First-principles data

Formula; Symmetry; System; Method; Volume per atom [Å^3/atom]; expt.
LaLuMn4Ge4; P4/mmm; -; DFT (r2SCAN); 18.6; -
delafossite silver chromium dioxide; -; -; r2SCAN+U; 12.0; volume = 11.90 Å³/atom (diffraction)
triclinic SrW2O7; P-1; without spin polarization; DFT (r2SCAN); 14.1; -
triclinic NiIn2O5; P-1; -; r2SCAN+U; 11.7; -
orthorhombic NdCuMnTe3; Cmcm; -; DFT (r2SCAN); 26.1; -
trigonal InTaF3; P-3; -; DFT (r2SCAN); 19.1; -
tetragonal CoZn; P4/mmm; -; DFT (r2SCAN); 12.1; -
triclinic Sr9Rh2Ag4; P-1; -; DFT (r2SCAN); 33.1; -